Computed values

| formula | space group | case | method | remark | result | expt. |
|---|---|---|---|---|---|---|
| Ca2InPd | P4/mmm | - | rev-vdW-DF2 | - | DOS within ~0.2 eV of EF 0.487 states/eV per atom; average Fermi velocity 6.592 10⁵ m/s | - |
| Cu4InMn | F-43m | uniaxial [110] strain of +3% | WC | - | DOS within ~0.2 eV of EF 0.314 states/eV per atom; spin polarisation in the vicinity of the Fermi level 32.51 %; largest single-site spin moment (m_max) 3.991 μ_B | unstrained Cu4InMn (P63mc): ordered moment 4.5 μB (for Mn, at 22 K, by neutron diffraction) |
| Cd2SeTe | Pmmn | - | SCAN | - | DOS within ~0.2 eV of EF 0.068 states/eV per atom | - |
| Hf2InNb2 | I4/mmm | - | HISS | - | DOS within ~0.2 eV of EF 0.677 states/eV per atom | - |
| Hf2NZr | Cmmm | - | r2SCAN | - | DOS within ~0.2 eV of EF 0.417 states/eV per atom; average Fermi velocity 4.272 10⁵ m/s | - |
| Ag7Ir | Fm-3m | (001) in-plane biaxial strain of +3% | r²SCAN+SOC | - | DOS within ~0.2 eV of EF 0.399 states/eV per atom; elastic strain energy 7.642 meV atom⁻¹; average of the two in-plane principal stresses (tension taken as positive) 2.146 GPa | - |
| VRuAgAu | Pmmm | - | r2SCAN | doubtful | DOS within ~0.2 eV of EF 0.471 states/eV per atom; average Fermi velocity 3.232 10⁵ m/s; spin polarisation in the vicinity of the Fermi level 78.13 %; largest single-site spin moment (m_max) 2.010 μ_B | - |
| RuB | Immm | - | MN15-L | - | DOS within ~0.2 eV of EF 0.293 states/eV per atom; average Fermi velocity 6.578 10⁵ m/s | - |
| Al7Cu | P-1 | constrained to the AgAl7 lattice | HISS | - | DOS within ~0.2 eV of EF 0.336 states/eV per atom | - |
| C4MoTaV2 | R3m | - | HISS | - | DOS within ~0.2 eV of EF 0.270 states/eV per atom | - |
| C2NbW | Amm2 | constrained to the WMoC2 lattice | PBEsol | - | DOS within ~0.2 eV of EF 0.571 states/eV per atom | - |
| eta-AuSn4 | Ccce | +0.8% uniaxial strain along [100] | r2SCAN | - | DOS within ~0.2 eV of EF 0.408 states/eV per atom; elastic strain energy 0.485 meV atom⁻¹; uniaxial tensile stress (negative in compression) 0.505 GPa | - |